{"compound": "Cd2AsI", "space_group": "No. 33", "method": "r2SCAN meta-GGA", "shear modulus G [GPa]": 10, "Young's modulus (Y) [GPa]": 26}
{"compound": "ordered HgTe0.25S0.75", "space_group": "No. 160", "method": "r2SCAN+rVV10", "heat of formation [eV/atom]": -0.16}
{"compound": "Al2GeSe", "space_group": "No. 115", "system": "temperature: 300, mass of: Se, mass: 160.0", "method": "Boltzmann equation in r2SCAN, with Se's mass set to 160", "average lattice thermal conductivity at room temperature (BTE, r2SCAN) with the atomic mass of one element changed [W m-1 K-1]": 20.66, "largest eigenvalue of κ_lat (r2SCAN, phonon BTE, T = 300 K, one element's mass altered) [W m-1 K-1]": 21.56, "lattice thermal conductivity along the least conductive direction at room temperature (BTE, r2SCAN, one element's atomic mass modified) [W m-1 K-1]": 18.87, "ratio of κ_ph along the most conductive direction to that along the least conductive at room temperature with one element assigned a different mass (Boltzmann transport, r²SCAN meta-GGA)": 1.14, "direction-averaged κ_L at room temperature without isotope scattering (r2SCAN phonon BTE, modified atomic mass for one element) [W m-1 K-1]": 22.09, "mean relative phonon linewidth at room temperature (BTE, r2SCAN, one element's mass changed) [%]": 0.84}
{"compound": "lanthanum nickel oxide (La2NiO4)", "space_group": "No. 138", "method": "r2SCAN+U, quasi-harmonic to first order", "mean linear thermal expansivity α (r2SCAN+U, T = 300 K) [ppm/°C]": 9.2, "linear expansion coefficient α averaged over 300–1000 K using r2SCAN with a Hubbard U correction [ppm/°C]": 10.32, "mean Grüneisen coefficient at room temperature using Hubbard-corrected r2SCAN": 1.42, "thermal pressure coefficient (∂P/∂T)_V at room temperature (r2SCAN+U) [MPa/K]": 3.62, "lab value": "La2NiO4 (Ruddlesden-Popper): linear thermal expansion coefficient = 13 10⁻⁶/K (oxygen excess, O4+delta)"}
{"compound": "Ni6Si2B", "space_group": "P-62m", "method": "DFT (PBEsol)", "shear modulus G [GPa]": 85, "Young's modulus (Y) [GPa]": 228}
{"compound": "SrMg(CO3)2", "space_group": "R-3", "method": "r2SCAN meta-GGA", "heat of formation [eV/atom]": -2.33}
{"compound": "intermetallic Ti5CuGa3", "space_group": "No. 193", "method": "r2SCAN meta-GGA", "shear modulus G [GPa]": 77, "Young's modulus (Y) [GPa]": 191}
{"compound": "zirconium tin oxide (Zr3Sn7O20)", "space_group": "No. 65", "method": "r2SCAN meta-GGA", "ε_s": 15.3}
{"compound": "Co3InSn2", "space_group": "P6/mmm", "system": "(0001) surface", "method": "DFT (PBEsol)", "surface energy γ [J/m^2]": 1.41}
{"compound": "palladium silver sulfide (Pd6Ag2S)", "space_group": "No. 225", "method": "r2SCAN meta-GGA", "remark": "without scattering by electrons; metallic, and in good metals electrons carry most of the heat; the lattice part leaves out scattering by electrons, so may be too high", "r2SCAN-BTE κ_l ∥ a at room temperature [W m-1 K-1]": 1.60, "lattice contribution to the thermal conductivity along b at room temperature (Boltzmann transport, r2SCAN meta-GGA) [W m-1 K-1]": 1.60, "κ_L along c at room temperature (r2SCAN-BTE) [W m-1 K-1]": 1.60, "κ_L (avg., isotopically pure, 300 K, r2SCAN-BTE) [W m-1 K-1]": 1.60, "κ_L along the highest-κ direction at room temperature (r2SCAN, BTE) [W m-1 K-1]": 1.60}
{"compound": "Bi3ScS6", "space_group": "R-3", "method": "HSE06 hybrid DFT", "calculated minimum direct band gap [eV]": 2.36, "calculated band-gap energy (incl. SOC) [eV]": 1.78}
{"compound": "gold scandium oxide (AuSc3O6)", "space_group": "No. 2", "method": "HSE06 hybrid DFT", "magnetic moment [μB/atom]": 0.00}
{"compound": "thallium tin selenide (TlSnSe3)", "space_group": "No. 2", "method": "r2SCAN's bands fitted to HSE06's (with spin-orbit coupling)", "energy gap E_g of the band structure used, at the HSE06+SOC level [eV]": 1.24}
{"compound": "nickel indium arsenide (Ni7InAs2)", "space_group": "No. 139", "system": "(118) face, NSP calculation", "method": "r2SCAN+rVV10", "E_vac − E_F [eV]": 4.90}
{"compound": "(100)-oriented intermetallic ThSc4 surface", "space_group": "No. 65", "method": "r2SCAN meta-GGA", "surface energy γ [J/m^2]": 1.27}
{"compound": "double perovskite MoNiBa2O6", "system": "start: r²SCAN", "method": "spin-polarised G₀W₀@r2SCAN", "energy of the lowest unoccupied d state above the CBM (G0W0 from r2SCAN) [eV]": 0.00}
{"compound": "BiAgP2S6", "space_group": "No. 2", "method": "HSE06 hybrid DFT", "calculated minimum direct band gap [eV]": 2.14, "lab value": "band gap = 1.7 eV (powder, 295 K, diffuse reflectance)"}
{"compound": "Sc8C3OS4", "space_group": "R-3m", "system": "wavelength: 633, thickness: 10", "method": "PBEsol, for the best-conducting or the mean polarisation", "lowest plasmon energy (best-conducting or mean polarization) [eV]": 1.18}
{"compound": "silver magnesium gallium selenide (AgMgGaSe3)", "space_group": "No. 21", "method": "r2SCAN+rVV10", "magnetic moment [μB/atom]": 0.00}
{"compound": "tin vanadium oxide (SnVO4)", "space_group": "No. 65", "method": "Boltzmann equation in r2SCAN+U", "wave-like tunneling fraction of the lattice thermal conductivity at room temperature from the Boltzmann transport equation with r2SCAN+U [%]": 1.93, "mean phonon Γ/ω at room temperature (r2SCAN+U BTE) [%]": 1.69}
{"compound": "sodium silicide (Na4Si23)", "space_group": "No. 223", "method": "r2SCAN meta-GGA", "magnetic moment [μB/atom]": 0.00}
{"compound": "MgBeS2", "space_group": "I-42d", "method": "HSE06 hybrid DFT", "calculated minimum direct band gap [eV]": 4.16, "mass per unit volume [g/cc]": 2.24, "decomposition energy (negative if stable) [meV atom⁻¹]": 59}
{"compound": "iron cobalt germanide (Fe3Co4Ge2)", "space_group": "No. 164", "method": "r2SCAN, from the optical spectrum", "intraband plasma frequency [eV]": 5.67}
{"compound": "lanthanum gallium selenide (LaGaSe2)", "space_group": "No. 6", "method": "r2SCAN+rVV10", "cell volume per atom [A^3/atom]": 24.6}